Simulation summary

Calculations on BaPbSn₂O₆ (barium lead tin oxide) (Pmm2, #25) with PBE yield a ΔHf of -1.8 eV atom⁻¹.

Calculations on Sc₂PbTiO₆ (scandium lead titanium oxide) (Pmn2₁, #31) with PBE yield a ΔHf of -2.8 eV atom⁻¹.

Calculations on Mg₃STe₂ (P3̄m1, #164) with PBEsol yield a ΔHf of -1.0 eV atom⁻¹.

Calculations on HfMoSi (hafnium molybdenum silicide) (Pnma, #62) with r2SCAN (remark: doubtful: it includes the strain energy of another functional's geometry) yield a ΔHf of -0.7 eV atom⁻¹.

Calculations on Mn₃Co₃Al₂ intermetallic (P4̄m2, #115) with PET-OMat-S (machine-learned potential) yield a ΔHf of -0.2 eV atom⁻¹.

Calculations on Si₃C₂Ge (P3m1, #156) with r2SCAN yield a ΔHf of 0.1 eV atom⁻¹.

Calculations on CdZn₂SeTe₂ (P3m1, #156) with PET-MAD-S 1.6 (machine-learned potential) yield a ΔHf of -0.6 eV atom⁻¹.

Calculations on Sn3Si4C5Ge2 (Cm) with rev-vdW-DF2 (remark: doubtful: it includes the strain energy of another functional's geometry) yield a ΔHf of 0.4 eV atom⁻¹.

Calculations on GeSiCSn (P3m1) with WC (remark: doubtful: it includes the strain energy of another functional's geometry) yield a ΔHf of 0.5 eV atom⁻¹.

With LDA, we obtain for Ru₂Ir₂Cu₃Al₇ intermetallic (P4mm, #99) (remark: doubtful: it includes the strain energy of another functional's geometry) a ΔHf of -0.6 eV atom⁻¹.

With LDA, we obtain for VTiSi2 (Pmmm) a ΔHf of -0.5 eV atom⁻¹.

With PBEsol, we obtain for K₃NbO₈ (potassium niobium oxide) (I4̄2m, #121) a ΔHf of -1.7 eV atom⁻¹.

With r2SCAN+rVV10, we obtain for Sc₆AlN₇ (scandium aluminum nitride) (C2/m, #12) a ΔHf of -2.1 eV atom⁻¹.

Calculations on Cu₂NiSn intermetallic (F4̄3m, #216) with PET-OMat-S (machine-learned potential) yield a ΔHf of 0.0 eV atom⁻¹. Measurements on Cu2NiSn (alloy, Fm-3m) find a formation enthalpy of -56.39 kJ/mol (298 K, tin solution drop calorimetry).

Calculations on 1T-SnSSe with PBE+D3(BJ) yield a ΔHf of -0.4 eV atom⁻¹.

With PBEsol, we obtain for CoFe intermetallic (R3̄m, #166) a ΔHf of 0.1 eV atom⁻¹.

With vdW-DF-cx, we obtain for WVSeTe₃ (P3m1, #156) (remark: doubtful: it includes the strain energy of another functional's geometry) a ΔHf of -0.2 eV atom⁻¹.

With r2SCAN+rVV10, we obtain for Ta₃VO₁₀ (tantalum vanadium oxide) (Cm, #8) (remark: doubtful: it includes the strain energy of another functional's geometry) a ΔHf of -2.8 eV atom⁻¹.

With PBE, we obtain for ZrHfO4 (P-4m2) (remark: doubtful: it includes the strain energy of another functional's geometry) a ΔHf of -3.4 eV atom⁻¹.

Calculations on HgSiCS (P3m1) with PBEsol yield a ΔHf of 0.2 eV atom⁻¹.

With r2SCAN, we obtain for Sn2SiGe3 (Cm) a ΔHf of 0.1 eV atom⁻¹.

Calculations on KLaZr₂O₆ (potassium lanthanum zirconium oxide) (Fm3̄m, #225) with PBE yield a ΔHf of -3.1 eV atom⁻¹.

Calculations on Re3B (Cmcm) with PBEsol yield a ΔHf of -0.2 eV atom⁻¹.

With PBE, we obtain for Ca2NiVO6 (P4/mmm) a ΔHf of -2.2 eV atom⁻¹.

With LDA, we obtain for HfZr₂TiS₈ (hafnium zirconium titanium sulfide) (R3m, #160) (remark: doubtful: it includes the strain energy of another functional's geometry) a ΔHf of -1.5 eV atom⁻¹.

Calculations on Pd₂Pt₂GeSi (P6̄m2, #187) with r2SCAN yield a ΔHf of -0.3 eV atom⁻¹.

With PBEsol, we obtain for LaEuO3 (P3m1) a ΔHf of -3.3 eV atom⁻¹.

With PET-OMat-S (machine-learned potential), we obtain for Sc2V2CoCu (P4/mmm) a ΔHf of 0.0 eV atom⁻¹.

With PBE, we obtain for HfZr₂SnS₈ (hafnium zirconium tin sulfide) (C2/m, #12) a ΔHf of -1.2 eV atom⁻¹.

Calculations on HfSSe (P3m1, #156) with LDA yield a ΔHf of -1.6 eV atom⁻¹.

Calculations on InGaN₂ (indium gallium nitride) (Pna2₁, #33) with PET-OMAD-S (machine-learned potential) yield a ΔHf of -0.3 eV atom⁻¹.

With PBEsol, we obtain for Co₂InP (cobalt indium phosphide) (P2₁, #4) a ΔHf of -0.2 eV atom⁻¹.